Crystal, Space group, Case, Theory, Remark, Result, lab value
HgCaF3, "R3c, #161", -, r²SCAN, -, formation energy -2.79 eV/atom, -
Sn2Ni2Cu3Ag, "Pmm2, #25", uniaxial strain ∥ [100]: +1.5%, GGA-PBEsol, -, "density of states within about 0.2 eV of the Fermi level 0.452 states/eV per atom; energy relative to the unstrained cell 0.781 meV/atom; uniaxial stress, positive in tension 1.006 GPa", -
Ni2GeSi, P21, -, MACE-MPA-0 (machine-learned potential), -, shear modulus (Hill average) 44.60 GPa; Young's modulus (Hill average) 122.2 GPa; Poisson's ratio (Hill average) 0.370; longitudinal speed of sound in a polycrystal 5.373 km/s; transverse speed of sound in a polycrystal 2.441 km/s; elastic Debye temperature 356.9 K, -
AlIn3Sc2N6, "Pm, #6", -, GGA-PBEsol, -, formation energy -0.76 eV/atom, -
Ga2InB2As5, "I-4m2, #119", lattice parameters set to InGa2B2P5 values, GGA-PBEsol, doubtful: the gap is so narrow that the bands may be crossed or inverted, calculated band gap 0.04 eV, -
AlGaN2, "P3m1, #156", -, GGA-PBE, -, electron effective mass 0.23 m_e, -
Ni2PdTiSi4, "Pm, #6", "(001) plane strained biaxially by -3%, remaining dimensions unchanged", revPBE, -, "density of states within about 0.2 eV of the Fermi level 0.570 states/eV per atom; energy relative to the unstrained cell 24.52 meV/atom; mean in-plane stress, positive in tension -10.11 GPa", -
SnGe, F-43m, -3% biaxial strain in the (001) plane, PET-OMAD-S (machine-learned potential), without LO-TO splitting, highest zone-center phonon 238 cm-1, -
NiPt3Si4, "Pm, #6", ε_biax = -2% in the (001) plane, GGA-PBE, -, calculated band gap 0.00 eV, -
ZrTiS6, -, "sheet, +4.5% biaxial strain in its plane", LAK, doubtful, electron affinity 5.04 eV, -
PdNiCo2Sn4, P-3m1, -, GGA-PBEsol, -, density of states within about 0.2 eV of the Fermi level 0.600 states/eV per atom, -
ZnY, "R-3m, #166", -, r²SCAN, -, bulk modulus 55 GPa, "ZnY (Pm-3m): bulk modulus 64.2 GPa (single crystal, from single-crystal elastic constants)"